First-principles data

GGA-PBEsol predicts that B2 cobalt aluminide has a direction-averaged Drude plasma frequency of 4.067 eV, a direction-averaged ρλ of 16.73 10⁻¹⁶ Ω m², a Poisson's ratio (Voigt–Reuss–Hill average) of 0.246, a speed of sound (longitudinal, polycrystalline) of 7.458 km/s, a S-wave velocity of the polycrystalline material of 4.329 km/s and a θ<sub>D</sub>^el of 638.4 K. As measured, it has a Debye temperature of 630 K (calorimetric, adiabatic low-temperature calorimetry).